Calculated properties

crystal; space group; functional; volume [Å³ per atom]; experiment
strontium tetrafluoroborate (Sr(BF4)2); P-4n2; r2SCAN; 15.4; Sr(BF4)2 (Pbca): volume = 14.03 Å³/atom (296 K, diffraction)